DFT results

cubic SrSnO3 (Pm-3m, no. 221), -1% uniaxial strain along [001]; DFT-PBE (remark: without LO-TO splitting); highest Γ-point phonon frequency 690 1/cm
cubic AlAs, -3% uniaxial strain along [111], other dimensions held; DFT-PBE (remark: without LO-TO splitting); highest Γ-point phonon frequency 362 1/cm [experiment: unstrained AlAs (zinc blende, F-43m): highest zone-centre phonon = 363 cm⁻¹ (Raman)]
Mg3ZnO4 (Pm-3m), at 5 GPa; DFT-r2SCAN (remark: without LO-TO splitting); highest Γ-point phonon frequency 552 1/cm
Sn3S2Se4 (R3), at 2 GPa; PBE+D3(BJ) (remark: without LO-TO splitting); highest Γ-point phonon frequency 298 1/cm
Rb3K3Ag2O2 (P4mm, no. 99); MACE-MPA-0 (machine-learned potential) (remark: without LO-TO splitting); highest Γ-point phonon frequency 240 1/cm
InGaAs2 (R3m, no. 160), on the lattice of InGaP2; MACE-MPA-0 (machine-learned potential) (remark: without LO-TO splitting); highest Γ-point phonon frequency 279 1/cm
wurtzite CdSe (P6_3mc, no. 186); DFT-r2SCAN (remark: without LO-TO splitting); highest Γ-point phonon frequency 185 1/cm
LaYO3 (P3m1), +0.75% uniaxial strain along [0001]; DFT-PBEsol (remark: without LO-TO splitting); highest Γ-point phonon frequency 491 1/cm
SnS2, sheet; DFT-PBE (remark: without LO-TO splitting); highest Γ-point phonon frequency 345 1/cm
Nb2VRe (P2/m, no. 10), +2% uniaxial strain along [010], other dimensions held; DFT-PBEsol (remark: without LO-TO splitting); highest Γ-point phonon frequency 278 1/cm
Cs2HF (R-3m), -1.2% uniaxial strain along [0001]; DFT-PBE (remark: without LO-TO splitting); highest Γ-point phonon frequency 594 1/cm
TaMoN2 (C2/m, no. 12); PET-MAD-S 1.6 (machine-learned potential) (remark: without LO-TO splitting); highest Γ-point phonon frequency 561 1/cm
PtTe2, sheet; optB88-vdW (remark: without LO-TO splitting); highest Γ-point phonon frequency 174 1/cm
KCdBi (P4/nmm, no. 129); DFT (LDA) (remark: without LO-TO splitting); highest Γ-point phonon frequency 140 1/cm
HfMo3N4 (P2/m, no. 10); SevenNet-0 (machine-learned potential) (remark: without LO-TO splitting); highest Γ-point phonon frequency 657 1/cm
rock salt CsCl, +2% uniaxial strain along [110]; RPBE (remark: without LO-TO splitting); highest Γ-point phonon frequency 72 1/cm [experiment: CsCl (Pm-3m): highest zone-centre phonon = 101 cm⁻¹ (film, far-infrared transmission)]
Cr2In (I4/mmm, no. 139); DFT-r2SCAN (remark: without LO-TO splitting); highest Γ-point phonon frequency 354 1/cm
HgPbSSe (Pmm2); SevenNet-0 (machine-learned potential) (remark: without LO-TO splitting); highest Γ-point phonon frequency 192 1/cm
YLuO3 (P-3m1, no. 164); DFT-PBEsol (remark: without LO-TO splitting); highest Γ-point phonon frequency 558 1/cm
CrMoN2 (R-3m, no. 166); SevenNet-l3i5 (machine-learned potential) (remark: not the ground state; doubtful: it relaxed to a cell whose proportions differ from the given one's by over 8%; without LO-TO splitting); highest Γ-point phonon frequency 639 1/cm
Sn2GeSiO8 (Pm, no. 6); rigid-ion Morse (force field) (remark: without LO-TO splitting); highest Γ-point phonon frequency 928 1/cm
BaSrRuPbO6 (I-4, no. 82); MACE-MPA-0 (machine-learned potential) (remark: without LO-TO splitting); highest Γ-point phonon frequency 483 1/cm
KNaSe (F-43m, no. 216); SCAN (remark: without LO-TO splitting); highest Γ-point phonon frequency 155 1/cm
Na2MgZnAs2 (P-4m2), +1% biaxial strain in the (001) plane; DFT-PBEsol (remark: without LO-TO splitting); highest Γ-point phonon frequency 301 1/cm